MoSSe (P3m1, No. 156), neutral point defect V_Se (site 3 of 4), 36 atoms per supercell, pure elements as reference / PBE+D3(BJ) / defect formation enthalpy ΔH_f 2.8 eV
(100)-oriented TiHfGe2Si2 surface (C2, No. 5), 4.4 Å thick film / PBE (remark: doubtful) / density of states within about 0.2 eV of the Fermi energy 0.660 states/eV per atom
1T-TiSe2 (P-3m1, No. 164), free-standing 2D crystal, 1 monolayer / PBE+D3(BJ) / cleavage energy 0.6 J m-2
Al2Te3 (R3, No. 146) / LDA (VWN) / computed largest E_g near the Fermi energy 0.645 eV / computed electronic gap between occupied and empty levels 0.645 eV [measured: Al2Te3 (phase not stated): band gap 2.4 eV]
SnGeSb4Se8 (Cm) / PET-OMat-S+D3(BJ) (machine-learned potential) (remark: without LO-TO splitting) / highest phonon wavenumber at q = 0 (without LO–TO splitting) 210 cm^-1
Pd2Al (Pnma) / EAM (force field) (remark: doubtful: it relaxed to a cell whose proportions differ from the given one's by over 8%) / atomic volume 15 Å³/atom
SrI2 (Pnma, No. 62), point defect Te_I (3-fold site), substitution level 1/16 / PBE+D3(BJ) / total spin moment per cell 1.002 μB / maximum spin magnetic moment on a single atom 0.408 μB
Fe3NiSi2 (Amm2) / PBE (remark: doubtful: it includes the strain energy of another functional's geometry) / heat of formation -0.3 eV per atom
TaVO5 (P21/m), (010) surface, 7.5 Å film / r²SCAN / surface energy per unit area 0.6 J m-2
NbWS4 (Pmma), neutral S-on-W antisite, 24-atom cell, from the pure elements / PBE+D3(BJ) / defect formation enthalpy ΔH_f 4.3 eV
SiO2 (P6322), Ge substituting for Si, 1 in 12 / PBE0@PBE / computed largest E_g near the Fermi energy 7.800 eV / computed electronic gap between occupied and empty levels 7.800 eV [measured: undoped SiO2 (hexagonal, P3121): band gap 8.9 eV (direct)]
Ga5InAs2Sb4 (P3m1, No. 156) / LDA / computed electronic gap between occupied and empty levels 0.000 eV
(11-20)-oriented Al3CuAg surface (P3m1, No. 156), 6.3 Å thick film / PBEsol (remark: doubtful) / density of states within about 0.2 eV of the Fermi energy 0.280 states/eV per atom
Ni2SeS (P-6m2), (11-20) surface, 5.4 Å film / CHGNet 0.3.0 (machine-learned potential) / surface energy per unit area 0.2 J m-2
VLi6Br2Cl6 (Fm-3m, No. 225) / PBEsol (remark: doubtful: it includes the strain energy of another functional's geometry) / heat of formation -1.7 eV per atom
Bi2SbGaTe6 (Cm, No. 8) / rev-vdW-DF2 (remark: doubtful) / density of states within about 0.2 eV of the Fermi energy 0.170 states/eV per atom
Al5Cu3Ag2 (C2/m, No. 12) / PBE / density of states within about 0.4 eV of the Fermi energy 0.227 states/eV per atom
(110)-oriented Al2AgCo surface (P4/mmm, No. 123), 8.2 Å thick film / PBE / total magnetic moment per atom 0.0 Bohr magnetons per atom
K2Sn2AsSb (P3m1), (11-20) surface, 4.3 Å film / PBE0@PBE / VBM depth below vacuum 3.8 eV
(111)-oriented fcc Co surface, 6.0 Å thick film / WC (remark: doubtful: it includes the strain energy of another functional's geometry) / surface energy per unit area 2.5 J m-2 [measured: Co (Fm-3m): mean surface energy 1.95 J/m² (solid at melting point)]
TaSi3C4 (P3m1) / PBE / lattice constant a 3.151 angstrom / c-axis lattice parameter 10.66 angstrom
CuAu-type In0.5Ga0.5P, neutral point defect V_P, 32 atoms per supercell, pure elements as reference / PBEsol (remark: doubtful: it includes the strain energy of another functional's geometry) / defect formation enthalpy ΔH_f 2.9 eV
YN, (001) thin film, thickness t ≈ 12 Å / LDA (remark: doubtful: the gap is so narrow that the bands may be crossed or inverted) / computed bandgap 0.1 eV
PdSeO3, neutral point defect V_O (3-fold site) in a sheet, 20 atoms per supercell, pure elements as reference / LDA (remark: doubtful: it includes the strain energy of another functional's geometry) / defect formation enthalpy ΔH_f 2.7 eV
AgRbCsSbI6 (P4mm, No. 99) / PBE0 (remark: doubtful: it includes the strain energy of another functional's geometry) / ΔH_mix relative to Cs2AgSbI6 (P4/mmm) and Rb2AgSbI6 (P4/mmm) -0.523 meV per atom
LiGe2N3 (Cmc21), (110) surface, 14.3 Å film / LDA / computed E_g^dir 2.631 eV [measured: LiGe2N3 (Cmc21): optical gap 3.9 eV (at room temperature, by diffuse reflectance, on a powder)]
NbHfN2 (P4/mmm, No. 123) / PBEsol / ρ_calc 11.37 g/cm3 / average nearest-neighbor distance ⟨d_NN⟩ 2.218 angstrom / average distance d_avg from Hf to the 6 nearest atoms 2.220 angstrom / average distance d_avg from Nb to the 6 nearest atoms 2.220 angstrom
NbTiCN (P-1, No. 2), neutral point defect N_C, 32 atoms per supercell, pure elements as reference / vdW-DF-C09 (remark: doubtful: it includes the strain energy of another functional's geometry) / defect formation enthalpy ΔH_f -1.9 eV
EuO (Fm-3m) / HSEsol / total magnetic moment per atom 3.5 Bohr magnetons per atom [measured: saturation moment per atom 3.4 μB (NaCl type, 0 K)]
MoW2V2C3N2 (Cm, No. 8) / AM05 / density of states within about 0.4 eV of the Fermi energy 0.202 states/eV per atom
(10-10)-oriented 2H-ZnS surface, 6.6 Å thick film / PBE+D3 / computed bandgap 2.4 eV [measured: bulk ZnS (2H, P63mc): band gap 3.91 eV (2 K, gap at Gamma)]
IrCoCu2Al4 (Cmm2) / optB88-vdW / density of states within about 0.4 eV of the Fermi energy 0.103 states/eV per atom